Calculated properties

Task: estimate the HSE06@PBE result for tin silicide (SnSi₇) (space group P4̄3m, no. 215).
Answer: calculated band gap 0.73 eV

Task: estimate the PBE+D3(BJ) result for GeSi₃O₈ (space group Cmmm, no. 65).
Answer: calculated band gap 3.80 eV

Task: estimate the DFT-LDA result for Ag₂S (silver sulfide) (space group Cmcm, no. 63) (-1.5% biaxial strain in the (001) plane).
Answer: volume 18.3 Å³ per atom
In experiments on unstrained Ag2S (P21/c), the volume is 18.95 Å³/atom (diffraction).

Task: estimate the GGA-PBEsol result for rhombohedral bismuth ferrite (space group R3c, no. 161).
Answer: calculated band gap 1.10 eV

Q: What does MACE-MPA-0 (machine-learned potential) give for Ta₂Ru₂CN₃ (space group C2/m, no. 12) (remark: doubtful: it relaxed to a cell whose proportions differ from the given one's by over 8%)?
A: The formation energy is -0.20 eV per atom.

Q: What does PET-OMAD-S (machine-learned potential) give for B2 MgAg (space group Pm3̄m, no. 221) (+3% biaxial strain in the (001) plane)?
A: The energy relative to the unstrained cell is 5.453 meV/atom and the mean in-plane stress, positive in tension is 1.735 GPa.

Q: What does DFT-LDA give for cadmium mercury telluride (CdHg₄Te₅) (space group Imm2, no. 44)?
A: The formation energy is -0.16 eV per atom.

Task: estimate the GW (G0W0@PBE) result for ZrBr₄ (zirconium tetrabromide) (space group P2/c, no. 13) (+3% biaxial strain in the (001) plane).
Answer: calculated band gap 4.90 eV

Q: What does GGA-PBE give for Sr2AgAuSb2 (space group P-6m2) (remark: doubtful)?
A: The density of states within about 0.2 eV of the Fermi level is 0.041 states/eV per atom.

Task: estimate the DFT-LDA result for hcp cadmium (+2% biaxial strain in the (0001) plane).
Answer: volume 20.2 Å³ per atom
As measured, unstrained Cd (P63/mmc) has a volume of 21.59 Å³/atom (diffraction).

Task: estimate the GGA-PBEsol result for gold gallium oxide (AuGaO₂) (space group R3̄m, no. 166).
Answer: volume 12.0 Å³ per atom

Q: What does r²SCAN+rVV10 give for Ge₂BiSb₃Se₈ (space group Pm, no. 6)?
A: The density of states within about 0.4 eV of the Fermi level is 0.323 states/eV per atom.